compound  space group  theory  calculated bandgap [eV]  experiment
Al$_{2}$ZrLu  R3m  r2SCAN  0.00  -
Cs2Pt3S4  Fmmm  HSE06  2.68  -
ordered Sn$_{0.5}$Ge$_{0.5}$S  Pmc2$_{1}$  HSE06  0.47  -
Cd$_{3}$KCs$_{2}$As$_{3}$  P6$_{3}$/mcm  HSE06  0.53  -
GaMnLa$_{3}$Se$_{7}$  P6$_{3}$  r2SCAN  1.96  -
PdCoLiF$_{6}$  R3  r2SCAN  0.71  -
Li3Sb  Fm-3m  HSEsol  1.21  band gap = 1.25 eV (β)
ordered W$_{0.25}$Mo$_{0.75}$O$_{3}$  Pm  r2SCAN  1.90  -
ZnNi$_{2}$Sc  Fm-3m  r2SCAN  0.00  -
CuKS  P6$_{3}$/mmc  HSE06  1.73  -
K$_{3}$P$_{7}$  R3m  DD-RSH-CAM  3.74  -
InAlF6  R-3  HSE06  7.74  -
TaTlB$_{2}$O$_{6}$  Cc  HSE06  5.09  -
Ba2SrSb2  Pnma  HSE06  1.23  -
AuAg$_{3}$O$_{2}$  R-3m  HSE06  1.58  -
Al$_{2}$Pt$_{2}$Eu  P4/nmm  r2SCAN  0.00  -
BeLi$_{2}$H$_{4}$  Fd-3m  r2SCAN  6.47  -
Pt$_{2}$RbBr$_{5}$  C2/c  HSE06  2.08  -
Ga$_{4}$YCe  P6/mmm  r2SCAN  0.00  -
Ni6Cd2B  Fm-3m  PBE  0.00  -
β-TeO$_{3}$  -  HSE06  3.08  band gap = 3.1 eV (reanalysis of a published diffuse reflectance spectrum)
LaOI  P4/nmm  HSE06  4.59  band gap = 4.82 eV (powder, diffuse reflectance)
KGaSn2Se6  P1  HSE06  2.10  -
BiOF  P4mm  PBE  1.12  BiOF (P4/nmm): band gap = 3.64 eV (optical gap)